Simulation summary

MS2 gives LaCo2As2 (space group I4/mmm, tetragonal) (ε_biax = +3% in the (001) plane) a magnetic moment of 0.38 Bohr magnetons per atom. When unstrained LaCo2As2 (I4/mmm) is measured, the saturation moment per atom is 0.2 μB (single crystal, 2 K, magnetization against field).